## Al2TaC2 [Immm], under 1.5 GPa pressure
HISS results
V/N: 12 Å³ per atom

## MnRu2Ga [R-3m], ε_biax = +1.5% in the (10-10) plane, all other strains zero
HSE06 results
computed electronic band gap: 0.0 eV

## Ba2MnNbO6 [Fm-3m], FM
r2SCAN results
density of states within about 0.4 eV of the Fermi energy: 0.166 states/eV per atom
spin polarisation near the Fermi level: 99.99 %
largest local spin magnetic moment μ_spin: 3.776 Bohr magnetons

## Pt3Se [Cmcm]
AM05 results
density of states within about 0.2 eV of the Fermi energy: 0.720 states/eV per atom

## Pr2Fe2O3Se2 [I4/mmm]
PBEsol results
a-axis lattice constant: 3.938 Å
lattice constant c: 17.91 Å
mass density: 7.170 g/cm^3
average nearest-neighbor distance ⟨dNN⟩: 2.267 Å
experimental value: a = 4.044 Å (powder, 295 K, X-ray Rietveld refinement)

## AuNi4 [Immm]
r2SCAN results
ΔEf: 0.1 eV atom⁻¹

## Sr2HfNbSe6 [P4/mmm]
r2SCAN results
reflectivity at 589 nm: 46.28 %
index of refraction n for 589 nm light: 2.801
optical constant k at λ = 589 nm: 2.531
index of refraction n for 193 nm light: 1.590
optical constant k at λ = 193 nm: 1.470

## CmPt2 [Fd-3m], -0.5% uniaxial strain along [111]
PBEsol results
V/N: 18 Å³ per atom